Calculated properties

ordered In0.5Al0.5P in R3m, No. 160 (-2.4% strain applied along the [11-20] axis) was studied in LDA, where its volume per atom equals 22.1 Å³ per atom.

Within RPBE, Al2 Re1 in P-3m1, No. 164 is found to have a volume per atom of 14.8 Å³ per atom.

Experiment gives unstrained Cl5 Cs3 Zn1 (I4/mcm) a volume of 34.39 Å³/atom (292 K, diffraction). Within PBEsol, Cl5 Cs3 Zn1 in I4/mcm, No. 140 (+0.5% strain applied along the [100] axis) is found to have a volume per atom of 33.3 Å³ per atom.

Within r2SCAN, Ge1 Si1 Ta1 Ti1 in Pmmn, No. 59 (biaxially strained by +1.2% in the (100) plane) is found to have a volume per atom of 15.9 Å³ per atom.